Simulation summary

PBEsol gives Zr2HfCN2 in I4/mmm a calculated density of 9.282 g/cm^3, an average nearest-neighbor distance of 2.276 Å, a unit-cell edge length a of 3.231 Å, a lattice constant c of 13.74 Å and a mean bond length between the Zr site and its 6 nearest neighbours of 2.288 Å.

PBEsol predicts that rock-salt TlCl has a calculated density of 6.325 g/cm^3, an average nearest-neighbor distance of 3.158 Å, a unit-cell edge length a of 6.315 Å and a mean bond length between the Tl site and its 6 nearest neighbours of 3.158 Å. Experiment gives it a density of 6.37 g/cm³ (NaCl structure). Experiment gives TlCl (Fm-3m) a = 6.3 Å (film).

PBEsol gives Cs2PdAgF6 in Fm-3m a calculated density of 5.841 g/cm^3, an average nearest-neighbor distance of 2.300 Å, a unit-cell edge length a of 8.775 Å and a mean bond length between the Cs site and its 12 nearest neighbours of 3.105 Å.

PBEsol gives K2SBr3I3 in R3m a calculated density of 4.025 g/cm^3, an average nearest-neighbor distance of 2.824 Å, a unit-cell edge length a of 7.573 Å, a lattice constant c of 18.21 Å and a mean bond length between the S site and its 6 nearest neighbours of 2.597 Å.

PBEsol gives In4PAsSb2 in Cm a calculated density of 5.506 g/cm^3, an average nearest-neighbor distance of 2.646 Å, a unit-cell edge length a of 14.64 Å, a b lattice parameter of 4.420 Å, a lattice constant c of 7.659 Å and a β (conventional cell) of 100.1 °.

LDA gives MgS in P6_3mc a calculated density of 2.133 g/cm^3, an average nearest-neighbor distance of 2.423 Å, a unit-cell edge length a of 3.972 Å, a lattice constant c of 12.85 Å and a mean bond length between the Mg site and its 4 nearest neighbours of 2.425 Å. In the lab, MgS (Fm-3m) shows a density of 2.68 g/cm³ (pycnometry).

r2SCAN gives Mg2GeHfO6 in R3 a calculated density of 6.248 g/cm^3, an average nearest-neighbor distance of 1.953 Å, a unit-cell edge length a of 5.137 Å, a lattice constant c of 13.81 Å and a mean bond length between the Hf site and its 6 nearest neighbours of 2.093 Å.

PBEsol predicts that SnC in I-4m2 has a calculated density of 6.602 g/cm^3, an average nearest-neighbor distance of 2.072 Å, a unit-cell edge length a of 3.486 Å, a lattice constant c of 27.05 Å and an average distance from the Sn site to its first coordination shell of 2.155 Å.